DFT results

formula  space group  case  functional  electron affinity [eV]  lab value
antifluorite Na2O  -  (111) face, 12.8 Å thin film  HSE06@PBE  1.3  -
Cl1 K1  -  slab model of the (110) surface, t ≈ 11 Å, outermost K atoms replaced with Rb  r2SCAN  0.7  -
S4 Sn1 Zr1  P2/m  two-dimensional structure, 2 ML  TPSS  6.4  -
Cu3 In2 O6 Sc1  C2/m  (010) face, 9.8 Å thin film  r2SCAN  3.5  -
Bi1 Br6 Sb1  C2  two-dimensional structure, layer number N = 1  HSE06+D3(BJ)  4.1  -
LiGaO2  Pna21  (100) surface, 10.8 Å film  PBEsol  3.7  -
GaAl4As5  Cm  (010) surface, 8.0 Å film  PBEsol+D3(BJ)  4.2  -
cubic SrF2  Fm-3m  (111) face, 13.3 Å thin film  PBEsol  1.3  -
ordered Sc0.5Al0.5N  P3m1  (11-20) face, 10.0 Å thin film  PBEsol  2.1  -
rhombohedral In2O3  -  (0001) face, 9.7 Å thin film  PBE  5.3  In2O3 (Ia-3): electron affinity = 4.5 eV
O5 Ta2  Cmmm  (010) face, 13.0 Å thin film  PBEsol  4.7  O5 Ta2 (phase not stated): electron affinity = 3.3 eV
ordered W0.5Mo0.5Se2  Pmmn  two-dimensional structure, layer number N = 1  HSE06@PBE  3.4  -
In1 S1  P6_3/mmc  two-dimensional structure, 2 ML  PBE+D3(BJ)  4.7  -
Al2 B3 Ga1 N3 P3  P31m  (10-10) face, 14.3 Å thin film  PBE  3.6  -
wurtzite ZnO  P63mc  (10-10) surface, 5.6 Å film  PBEsol  4.6  electron affinity = 4.6 eV ((10-10) face)
ReAg2Cl6  R-3  sheet, 2 layers  HSE06@PBE  4.8  -
S3 Sb2  C2/m  two-dimensional structure, 2 ML  PBE+D3  4.7  -
Ge2 Sb2 Se5  P-3m1  two-dimensional structure, layer number N = 1  rSCAN  4.6  -
InN  F-43m  (110) surface, 8.9 Å film  TPSS  4.6  InN (P63mc): electron affinity = 5.8 eV (approximate)
Al3NP2  P3m1  (11-20) surface, 3.6 Å film  PBEsol  3.9  -
C  -  Si substituting for C in a sheet, under +3.2% of biaxial strain in its plane, 1 in 32  LAK  4.2  -
Bi1 I6 Sb1  R3  two-dimensional structure, layer number N = 1  HSE06@PBE  3.7  -
O2 Si1  Pna2_1  (010) face, 7.1 Å thin film  PBE  4.4  O2 Si1 (phase not stated): electron affinity = 0.9 eV
M'-YTaO4  -  (010) face, 11.1 Å thin film  PBE  3.3  -